Within MS2, Ba3InS4Cl (No. 140) is found to have a V/N of 28.2 Å³ per atom. Measurements on Ba3InS4Cl (I4/mcm) find a volume of 27.93 Å³/atom (296 K, diffraction).
Within MS2, IrSn2 (No. 225) is found to have a V/N of 21.7 Å³ per atom. Experimentally, IrSn2 (Fm-3m) has a volume of 21.22 Å³/atom (diffraction).
diaspore (aluminum oxyhydroxide) (No. 62) was studied in rVV10, where its V/N equals 7.7 Å³ per atom. In experiments on it, the volume is 7.37 Å³/atom (diffraction).
Heusler Ni2TiIn was studied in LAK, where its V/N equals 14.7 Å³ per atom.